At the PBEsol level, Pb3Si5 [Pmm2] (+1% biaxial strain in the (001) plane) shows a density of states within about 0.2 eV of the Fermi level of 0.261 states/eV per atom, an energy relative to the unstrained cell of 0.954 meV/atom and a mean in-plane stress, positive in tension of 0.606 GPa.

At the MACE-MPA-0 (machine-learned potential) level, ordered ScGa<sub>0.5</sub>Al<sub>0.5</sub>O<sub>3</sub> [Cm] (uniaxial strain ε = -0.5% along [100]) shows an energy relative to the unstrained cell of 0.112 meV/atom and a uniaxial stress, positive in tension of -0.655 GPa.

At the PET-MAD-S 1.6 (machine-learned potential) level, ordered Ge<sub>0.9</sub>Si<sub>0.1</sub> [R3m] shows an elastic constant C44 of 34.02 GPa.

At the MACE-MPA-0 (machine-learned potential) level, TaSbO<sub>5</sub> [Pm] (remark: doubtful) shows a lowest optical phonon at the zone centre (negative if imaginary) of 26.52 cm⁻¹.

At the HSE06@PBE level, ordered MgSn<sub>0.5</sub>Ge<sub>0.5</sub>O<sub>3</sub> [R3] (shear strain of +0.75% between the [0001] and [11-20] directions) shows a calculated smallest direct gap of 4.723 eV.

At the LDA level, La2FeMnO6 [Fm-3m] shows a net magnetic moment of 0.56 μB per atom.

In experiments on Cu (Fm-3m), the volume is 11.81 Å³/atom (diffraction). At the PET-OMAD-S (machine-learned potential) level, copper (Cu) shows a volume of 11.3 Å³ per atom.

According to PBEsol, MoTaC<sub>2</sub> [P-3m1] has a calculated band gap of 0.00 eV.

According to PBEsol, Nb<sub>4</sub>AlC<sub>3</sub> MAX phase (external pressure of 8 GPa) has a change in volume of -3.199 %.

At the PBE level, Hf<sub>2</sub>TiN<sub>3</sub> [I4/mmm] (shear strain of +1.5% between the [110] and [001] directions) shows a calculated band gap of 0.00 eV.

At the PBEsol level, YTaCu<sub>2</sub>Si<sub>4</sub> [P4mm] shows a volume of 15.4 Å³ per atom.

At the r2SCAN level, fcc tungsten shows a density of states within about 0.2 eV of the Fermi level of 1.219 states/eV per atom and a mean Fermi velocity of 4.807 10⁵ m/s.